According to r2SCAN meta-GGA, the (100) surface of Ni3Sn (Pmmn) (8.6 Å film) has a work function of 4.78 eV.
According to GGA-PBEsol, a W$_{2}$GeSi$_{3}$(010) slab (Amm2) (film thickness 4.6 Å) has a work function of 4.63 eV.
At the GGA-PBE level, a rock salt hafnium nitride(110) slab (Fm$\bar{3}$m) (film thickness 12.8 Å) shows a work function of 3.77 eV. In experiments on HfN (Fm-3m), the work function is 3.7 eV.
At the GGA-PBE level, the (11-20) surface of CoNiSi4 (R-3m) (7.5 Å film) shows a work function of 4.96 eV.
At the GGA-PBE level, a WGeSi(100) slab (I4mm) (film thickness 4.9 Å) shows a work function of 4.83 eV.
According to DFT-LDA, a Co$_{4}$SiGe(010) slab (P2$_{1}$/m) (film thickness 7.4 Å) has a work function of 4.92 eV.
At the r2SCAN meta-GGA level, a NiIn$_{2}$(101) slab (I4/mcm) (film thickness 6.3 Å) shows a work function of 4.32 eV.
According to GGA-PBEsol, a thin film exposing the (001) face of chromium dioxide (film thickness ~7 Å) has a work function of 5.96 eV.
According to rev-vdW-DF2, a TiNb$_{3}$Ru$_{6}$Al$_{2}$(10$\bar{1}$0) slab (P$\bar{3}$m1) (film thickness 7.5 Å) has a work function of 4.24 eV.
At the GGA-PBE level, a two-dimensional crystal of TiSTe (at an in-plane biaxial strain of +1%) (remark: doubtful) shows a work function of 5.00 eV.
At the LAK level, a Ru$_{2}$GaP(100) slab (P2$_{1}$) (film thickness 9.5 Å) shows a work function of 4.51 eV.
According to GGA-PBE, a two-dimensional crystal of TiSn$_{2}$Se$_{6}$ (C2/m) (number of layers: 1) has a work function of 5.53 eV.
According to GGA-PBE, the (101) surface of HfWO4 (P4/mmm) (8.6 Å film) has a work function of 3.82 eV.
At the r2SCAN meta-GGA level, a two-dimensional crystal of ZrSnTe$_{10}$ (remark: doubtful) shows a work function of 5.20 eV.
At the GGA-PBEsol level, an AgAl(11$\bar{2}$0) slab (P$\bar{6}$m2) (film thickness 7.3 Å) shows a work function of 4.28 eV.
At the GGA-PBEsol level, a platinum digermanide(010) slab (Pnnm) (film thickness 6.2 Å) shows a work function of 4.67 eV.
At the GGA-PBEsol level, the (11-20) surface of NbCu (P63/mmc) (6.0 Å film) shows a work function of 4.02 eV.
At the GGA-PBE level, a zirconium(111) slab (Fm$\bar{3}$m) (film thickness 7.7 Å) shows a work function of 4.30 eV. Measurements on Zr (α, P63/mmc) find a work function of 4.05 eV.
According to GGA-PBEsol, the (010) surface of NbW2Mo (Imm2) (4.5 Å film) has a work function of 4.59 eV.
At the PW91 level, a thin film exposing the (11$\bar{2}$0) face of CoPdNi (thickness ≈ 8 Å, Fe substituted for the outermost Pd) shows a work function of 3.78 eV.
According to DFT-LDA, a (111) film of Al (about 12 Å thick, with In for the outermost Al) has a work function of 4.01 eV.
At the GGA-PBEsol level, a Ca$_{4}$PSbO(100) slab (I4mm) (film thickness 11.3 Å) shows a work function of 3.06 eV.
At the GGA-PBEsol level, a titanium(0001) slab (P6/mmm) (film thickness 6.5 Å) shows a work function of 3.41 eV. As measured, Ti (P63/mmc) has a work function of 4.45 eV ((0001) face).
At the GGA-PBEsol level, a TiSiGe(001) slab (P2/c) (film thickness 8.4 Å) shows a work function of 4.05 eV.
At the GGA-PBE level, the (110) surface of D03 Fe3Co (Fm-3m) (6.0 Å film) shows a work function of 4.79 eV.
According to PW91, a Ta$_{2}$CN(100) slab (Imm2) (film thickness 4.5 Å) has a work function of 3.73 eV.
According to PW91, a two-dimensional crystal of Zr$_{2}$TeSe$_{3}$ (remark: doubtful) has a work function of 5.06 eV.
According to GGA-PBE, a Li$_{3}$In(100) slab (I4/mmm) (film thickness 6.3 Å) has a work function of 3.31 eV.
At the r²SCAN+rVV10 level, the (11-20) surface of TaPbS2 (P63/mmc) (6.6 Å film) shows a work function of 4.16 eV.
At the GGA-PBE level, a gallium selenide(10$\bar{1}$0) slab (P6$_{3}$/mmc) (film thickness 9.8 Å) shows a work function of 4.79 eV. In experiments on GaSe (P-6m2), the work function is 5.2 eV (ultraviolet photoemission in ultrahigh vacuum).
According to GGA-PBEsol, a HfVO$_{4}$(100) slab (Cmmm) (film thickness 13.1 Å) (remark: doubtful) has a work function of 6.08 eV.
At the GGA-PBE level, the (110) surface of bcc Fe (Im-3m) (16.0 Å film) shows a work function of 4.79 eV. In the lab, it shows a work function of 5 eV (single crystal, (110) face).